Sc$_{6}$SiGeS$_{4}$ (Pmmm), 1/1 superlattice
functional: DFT (r2SCAN)
density of states within about 0.4 eV of the Fermi level: 0.307 states/eV per atom

gamma-titanium monoaluminide
functional: BLYP
energy of formation: -0.41 eV per atom
observed: formation enthalpy = -72.7 kJ/mol

Cs2AuCuTe2 (C2/m)
functional: DFT (PBEsol)
energy of formation: -0.60 eV per atom

WC$_{2}$ (R$\bar{3}$m)
functional: r2SCAN+SOC
density of states within about 0.4 eV of the Fermi level: 0.281 states/eV per atom

HfZrCdC (C2/m), 2 + 2 superlattice
functional: SOGGA
calculated band gap: 0.00 eV

SnPbSb$_{2}$O$_{4}$Cl$_{2}$ (Amm2)
functional: LAK
volume: 19.6 Å³ per atom

HfTiW$_{4}$N$_{2}$ (P2$_{1}$/m), 2/2 superlattice
functional: MACE-MPA-0 (machine-learned potential)
shear modulus (Hill average): 118.8 GPa
Young's modulus (Hill average): 312.1 GPa
Poisson's ratio (Hill average): 0.313
longitudinal speed of sound in a polycrystal: 5.345 km/s
transverse speed of sound in a polycrystal: 2.788 km/s
elastic Debye temperature: 390.6 K

Cu$_{2}$InGaO$_{4}$ (R$\bar{3}$m), 1/1 superlattice
functional: DFT (PBEsol)
mean electron mass: 0.47 electron masses

Pb$_{2}$Hg$_{2}$S$_{3}$Se (R3m)
functional: DFT (r2SCAN)
calculated band gap: 0.19 eV

Ba$_{2}$Mg$_{2}$BiSbH$_{2}$ (P2$_{1}$/m), 2/2 superlattice
functional: SOGGA
hole mass (harmonic mean over directions): 0.286 m_e

SrCaNb$_{2}$O$_{6}$ (P4/mmm), 1/1 superlattice
functional: MACE-MPA-0 (machine-learned potential)
volume: 13.4 Å³ per atom

Fe$_{6}$RuIr (P$\bar{3}$m1), 2/2 superlattice
functional: SevenNet-0 (machine-learned potential)
bulk modulus: 146 GPa

PbZnSe$_{2}$, 2D sheet
functional: DFT (PBEsol)
remark: doubtful
electron affinity: 2.68 eV

Cr$_{2}$TiTe$_{4}$ (C2/m)
functional: DFT (r2SCAN)
volume: 25.4 Å³ per atom

Nb$_{3}$TaTiMo$_{2}$ (R$\bar{3}$m), 2/2 superlattice
functional: hybrid DFT (HSE06)
density of states within about 0.4 eV of the Fermi level: 0.792 states/eV per atom

Na$_{2}$NbCl$_{2}$Br$_{4}$ (C2/m)
functional: DFT (PBEsol)
calculated band gap: 0.00 eV